Calculations on Cl (space group Cmce) (+0.75% uniaxial strain along [100]) with rev-vdW-DF2 yield an atomic volume of 25.7 Å3/atom. Experiment gives unstrained Cl (Cmce) a volume of 29.05 Å³/atom (diffraction).

Calculations on RbBrCl2 (space group R-3m, no. 166) (biaxial ε_∥ = +2%, (0001) plane) with DFT-PBEsol yield a m_e* of 0.95 m_e.

Calculations on LaNiSb2 (space group P4/nmm) with MACE-MPA-0 (machine-learned potential) yield an atomic volume of 25.0 Å3/atom.

With PET-OMAD-S+D3(BJ) (machine-learned potential), we obtain for massicot (PbO) (0.5 GPa) an atomic volume of 17.4 Å3/atom. As measured, PbO (Pbcm) at ambient pressure has a volume of 19.30 Å³/atom (diffraction).

Calculations on CaInZnSi2 (space group I-4m2, no. 119) with mBEEF yield an atomic volume of 20.9 Å3/atom.

With mBJ, we obtain for chalcopyrite ZnSiAs2 a theoretical E_g^dir of 1.805 eV. As measured, it has a smallest direct gap of 2.12 eV (300 K, reflectance spectra).

Calculations on Mn2Fe3Al3 (space group Pmmm, no. 47) with PBEsol+DMFT yield a largest screened d-shell local moment in the paramagnetic phase of 2.657 Bohr magnetons and an instantaneous d-shell moment (maximum over sites) of 3.041 Bohr magnetons.

Calculations on KNaSrCaI6 (space group R3, no. 146) with MACE-MPA-0 (machine-learned potential) yield a G_H of 5.14 GPa, a VRH-averaged elastic modulus E of 13.77 GPa, a C11 of 20.42 GPa, a C12 of 10.72 GPa, a C13 of 11.67 GPa and a C33 of 19.18 GPa.

With DFT-PBEsol, we obtain for Pd8Sn3 (space group C2/m, no. 12) a calculated density of 11.46 g/cc, an average nearest-neighbor distance of 2.735 Å, a unit-cell edge length a of 8.531 Å, a b lattice parameter of 4.041 Å, a cell length c of 10.64 Å and a cell angle beta (conventional cell) of 107.4 degrees.

With DFT-r2SCAN, we obtain for In5Ga3As8 (space group C2/m, no. 12) an incompressibility of 74 GPa.

Calculations on MnFe (space group P-3m1, no. 164) with DFT-HSE06 yield a theoretical band gap of 0.00 eV.

Calculations on Sr2CuN2O8 (space group C2/m) with HLE17 yield a max. atomic spin moment m_s of 0.515 Bohr magnetons.

Calculations on Cs2PtF6 (space group Fm-3m, no. 225) (in the unit cell of Cs2NiF6) with DFT-r2SCAN yield a m_e* of 2.50 m_e.

With PET-OMAD-S (machine-learned potential), we obtain for GaAl2N3 (space group Amm2, no. 38) an atomic volume of 10.2 Å3/atom.

Calculations on CaZrP2O8 (space group C2/m, no. 12) with DFT-HSE06 yield an average nearest-neighbor distance at the 6-coordinate Ca site of 2.460 Å.

Calculations on As2SeSBr2 (space group Pm, no. 6) with DD-r2SCANH yield a theoretical band gap of 1.85 eV.